formula; space group; system; functional; remark; result; expt.
B2 NiAl; Pm-3m; -; PBEsol; -; bulk modulus 173 GPa; bulk modulus = 158 GPa
Ti3C2; R3m; +3% biaxial strain in the (0001) plane, other dimensions held; PBE; -; "mean distance to the nearest neighbour 2.129 Å; shortest distance from Ti to its first shell of neighbours 2.088 Å; longest distance from Ti to its first shell of neighbours 2.261 Å"; -
trigonal ordered In0.75Al0.25P; P3m1; -; MACE-MPA-0+D3(BJ) (machine-learned potential); -; formation energy -0.25 eV/atom; -
tetragonal TiNb4Ru5; P4/mmm; -; PBEsol; -; volume 15.2 Å³/atom; -
vacancy-ordered double perovskite Cs2SnI6; -; under uniaxial strain of -2% in the [001] direction; PET-OMAD-S+D3(BJ) (machine-learned potential); -; volume 38.9 Å³/atom; unstrained Cs2SnI6 (Fm-3m): volume = 43.67 Å³/atom (293 K, diffraction)
monoclinic GeSi2O6; C2; under uniaxial strain of +1% in the [001] direction; rigid-ion Morse (force field); -; "energy relative to the unstrained cell 0.329 meV/atom; uniaxial stress, positive in tension 0.761 GPa"; -
rhombohedral Zn2SnGeO6; R3; +1% (0001) biaxial strain; PBE; -; "lattice constant a 5.267 Å; lattice constant c 13.99 Å; density 6.197 g/cm³; mean distance to the nearest neighbour 1.980 Å; shortest distance from Zn to its first shell of neighbours 2.015 Å; longest distance from Zn to its first shell of neighbours 2.290 Å"; -
hexagonal ordered Sn0.25Ge0.75; P63mc; -; GFN1-xTB (tight binding); without LO-TO splitting; highest zone-center phonon frequency 237 cm-1; -
AlB5As6; Amm2; -; PBE+D3(BJ); -; "density 3.902 g/cm³; mean distance to the nearest neighbour 1.984 Å; lattice constant a 7.105 Å; lattice constant b 3.461 Å; lattice constant c 18.36 Å; mean distance from the As site to its first shell of neighbours 1.981 Å"; -
In7AlN8; Pm; +1% biaxial strain in the (001) plane; PBE+D3; doubtful: the gap is so narrow that the bands may be crossed or inverted; calculated smallest direct gap 0.049 eV; -
tetragonal CaTa2O6; P42/mnm; -; PBE; -; "density 7.113 g/cm³; mean distance to the nearest neighbour 2.035 Å; lattice constant a 4.913 Å; lattice constant c 9.632 Å; mean distance from the Ca site to its 6 nearest neighbours 2.332 Å"; -
alpha-GeSe; Pnma; -; rev-vdW-DF2; -; mean electron effective mass 0.23 m_e; -